formula, symmetry, system, functional, remark, result, measured
Ge2As2Te5, P3m1, -, DFT-PBEsol, doubtful: it includes the strain energy of another functional's geometry, relative energy vs. the P-3m1 ordering with 29% heteroatomic pairs 11.97 meV per atom, -
colquiriite LiCaAlF6, -, -, PBE+D3, -, computed band gap 7.64 eV, optical gap 10.7 eV (optical absorption edge)
monoclinic ZnWO4, -, -, revPBE, -, volume per atom 11.7 Å³ per atom, volume 11.03 Å³/atom (diffraction)
trigonal Te, P3121, -, DFT (LDA), without LO-TO splitting, maximum zone-center phonon frequency (no LO-TO splitting) 126 1/cm, "highest zone-centre phonon 141.1 cm⁻¹ (hexagonal (trigonal) tellurium, Raman)"
V3Sb2Se3, P-62m, -, SevenNet-0 (machine-learned potential), -, volume per atom 21.2 Å³ per atom, -
PbO, Fm-3m, -, optB88-vdW, -, relative total energy (Pbcm phase taken as zero) 79.57 meV per atom, -
HfSi5N8, Pm, +2.4% biaxial strain in the (001) plane, GFN1-xTB (tight binding), -, volume per atom 12.3 Å³ per atom, -
ordered WS1.5Se0.5, Cm, -, PBE+D3(BJ), doubtful, average electron effective mass 0.51 m₀, -